Calculated properties

With LAK, we obtain for olivine-type LiNiPO4 a volume of 10.0 Å³ per atom. In experiments on it, the volume is 9.81 Å³/atom (diffraction). With r2SCAN+rVV10, we obtain for CoSn-type RhPb a lattice constant a of 5.680 Å and a lattice constant c of 4.436 Å. When it is measured, a = 5.678, c = 4.428 Å (CoSn type, X-ray diffraction). With r2SCAN+U, we obtain for olivine Co2SiO4 a formation energy of -2.07 eV per atom. As measured, it has a formation enthalpy of -1406.7 kJ/mol (olivine, 298.15 K). With PBE0, we obtain for Ag2 Mo1 O4 (Fd-3m) a static dielectric constant of 11.7. Experiment gives it a static permittivity of 8.1 (polycrystal, microwave permittivity). With HSEsol, we obtain for Ge3 Ti5 (P63/mcm) a magnetic moment of 0.00 μB per atom. With PBE+D3, we obtain for iseite (Mn2Mo3O8) (remark: D3 may have made this false) a magnetic moment of 0.00 μB per atom. Calculations on BeSO4 (I-4) with r2SCAN0 yield a calculated least direct gap of 10.61 eV. With BLYP, we obtain for La5 Si3 (I4/mcm) a spin moment of La of 0.00 μB. With PBEsol, we obtain for Li2 Mo2 O11 Se2 (Pmn21) a volume of 13.1 Å³ per atom. With revPBE, we obtain for Gd1 Pd1 (Cmcm) a formation energy of -0.86 eV per atom. When Gd1 Pd1 (Cmcm) is measured, the formation enthalpy is -165 kJ/mol, or -0.856 eV/atom (298 K, high temperature calorimetry). With QSGW with the vertex, we obtain for scheelite-type CaMoO4 (based on the r2SCAN crystal structure) a calculated least direct gap of 6.54 eV. As measured, CaMoO4 (I41/a) has a band gap of 3.87 eV (powder, optical band gap). With PBEsol, we obtain for hexagonal MnPtGa (P63/mmc) a volume of 14.3 Å³ per atom. In experiments on MnPtGa (P63/mmc), the volume is 15.08 Å³/atom (diffraction).